First-principles data

Q: What does HSE06 give for SnCd<sub>2</sub>GeP<sub>4</sub> (I-4) (+3.6% (100) biaxial strain)?
A: The lattice parameter c is 11.63 Å, the calculated density is 4.528 g/cm3, the ⟨d<sub>NN</sub>⟩ is 2.446 Å, the shortest Sn nearest-neighbour distance is 2.537 Å, the longest Sn–neighbour distance in the first coordination sphere is 2.551 Å and the lattice strain perpendicular to the (100) planes is -3.776 %.

Task: estimate the r²SCAN+D3(BJ)-ATM result for Al<sub>2</sub>CaSe<sub>4</sub> (I422).
Answer: lowest optical-branch frequency at the BZ center (negative for an imaginary mode) 62.11 cm^-1, ε<sub>∞</sub> (isotropic average) 5.430, orientationally averaged refractive index in the long-wavelength limit 2.330 and refractive index difference n<sub>e</sub> − n<sub>o</sub> 0.166

Task: estimate the PBEsol result for Ni<sub>2</sub>ScP<sub>2</sub> (P-3m1).
Answer: lowest optical-branch frequency at the BZ center (negative for an imaginary mode) 146.1 cm^-1, 300 K lattice-scattering resistivity in the basal plane 23.70 uOhm cm, c-axis electron-phonon resistivity at 300 K 26.77 uOhm cm, λ<sub>e</sub>-ph 0.443 and electron mean free path at 300 K 5.077 nm

Q: What does r2SCAN give for AlAsO4 (P3121) (+0.75% biaxial strain in the (0001) plane)?
A: The average volume per atom is 13.9 A^3/atom.
Measurements on unstrained AlAsO4 (P3121) find a volume of 13.63 Å³/atom (293 K, diffraction).

Q: What does PET-OMAD-S (machine-learned potential) give for PbSnNb<sub>10</sub> (C2/m) (ε_[100] = -1.5%, uniaxial)?
A: The average volume per atom is 18.1 A^3/atom.

Q: What does r2SCAN give for Sr2CaPbTe4 (P2/m) (+1.5% uniaxial strain along [001])?
A: The energy relative to the unstrained structure is 1.216 meV/atom and the uniaxial stress (tension positive) is 0.730 GPa.

Task: estimate the PBEsol result for MgKPCl<sub>6</sub> (P312) (+2.4% (10-10) biaxial strain) (remark: without LO-TO splitting).
Answer: maximum zone-center phonon frequency (no LO-TO splitting) 369 cm^-1

Q: What does r2SCAN give for InAl<sub>3</sub>S<sub>6</sub> (Cm) (+1% (001) biaxial strain)?
A: The lattice parameter a is 12.70 Å, the cell length b is 6.840 Å, the lattice parameter c is 7.006 Å, the calculated density is 2.475 g/cm3, the ⟨d<sub>NN</sub>⟩ is 2.260 Å and the shortest Al nearest-neighbour distance is 2.206 Å.